Simulation summary

Within hybrid DFT (HSE06), LiCaAlF6 (space group P-31c) is found to have a calculated band gap E_g of 10.22 eV. Experimentally, it has an optical gap of 11.07 eV (VUV absorption edge at 112 nm).